Crystal; Space group; Case; Functional; Remark; Result; lab value
GaSe; F-43m; -; vdW-DF-C09; -; "density of states within about 0.2 eV of the Fermi level 0.667 states/eV per atom; mean Fermi velocity 4.379 10⁵ m/s; energy relative to the P63mc structure 377.8 meV/atom"; -
monoclinic Sn2Cu3Ag3; Pm; +2% uniaxial strain along [100]; DFT (PBEsol); doubtful: the k-mesh, or the interpolation on it, may be too coarse; density of states within about 0.2 eV of the Fermi level 0.267 states/eV per atom; -
AgCd; Pm-3m; -; SCAN; -; "density of states within about 0.2 eV of the Fermi level 0.246 states/eV per atom; mean Fermi velocity 15.71 10⁵ m/s; shear modulus (Hill average) 17.65 GPa; Young's modulus (Hill average) 49.83 GPa; elastic constant C11 94.77 GPa; elastic constant C12 93.53 GPa"; -
orthorhombic Ni4PtCoFe2; Pmmm; +1.5% shear strain between [100] and [010]; DFT (PBEsol); -; "density of states within about 0.2 eV of the Fermi level 0.646 states/eV per atom; spin polarisation near the Fermi level -46.71 %; largest spin moment on one atom 2.832 μB; energy relative to the unstrained cell 1.191 meV/atom; shear stress 2.262 GPa"; -
cubic AgLi3; Fm-3m; +1.6% biaxial strain in the (001) plane; BLYP; -; "density of states within about 0.2 eV of the Fermi level 0.373 states/eV per atom; mean Fermi velocity 7.617 10⁵ m/s; energy relative to the unstrained cell 0.509 meV/atom; mean in-plane stress, positive in tension 0.261 GPa"; -
tetragonal Zn4CI4; I4/mmm; -; DFT-LDA; -; density of states within about 0.2 eV of the Fermi level 0.301 states/eV per atom; -
cubic perovskite NbSrO3; Pm-3m; -2% uniaxial strain along [001]; DFT (PBE); -; density of states within about 0.2 eV of the Fermi level 0.230 states/eV per atom; -
tetragonal Sn2Ag; I4/mmm; -; DFT (PBE); -; "density of states within about 0.2 eV of the Fermi level 0.404 states/eV per atom; mean Fermi velocity 9.555 10⁵ m/s"; -
alpha-W2C; P-3m1; +1.6% biaxial strain in the (0001) plane; WC; -; "density of states within about 0.2 eV of the Fermi level 0.452 states/eV per atom; mean Fermi velocity 6.953 10⁵ m/s"; -
rocksalt InP; Fm-3m; -; DFT (PBE); -; "density of states within about 0.2 eV of the Fermi level 0.555 states/eV per atom; mean Fermi velocity 7.055 10⁵ m/s; shear modulus (Hill average) 35.35 GPa; Young's modulus (Hill average) 91.54 GPa; elastic constant C11 147.4 GPa; elastic constant C12 37.89 GPa"; "InP (F-43m): shear modulus = 34.3 GPa (isotropic average of measured elastic constants); InP (zincblende, F-43m): Young's modulus = 92 GPa (single crystal, 300 K, any direction within (111) plane, derived from measured elastic constants, ultrasound velocity)"
B1 CdSe; -; -; DFT-LDA; -; "density of states within about 0.2 eV of the Fermi level 0.333 states/eV per atom; mean Fermi velocity 4.387 10⁵ m/s"; -
tetragonal Ni3Pt2Co3; P4mm; -; DFT (PBEsol); -; "density of states within about 0.2 eV of the Fermi level 1.163 states/eV per atom; spin polarisation near the Fermi level -57.57 %; largest spin moment on one atom 1.765 μB"; -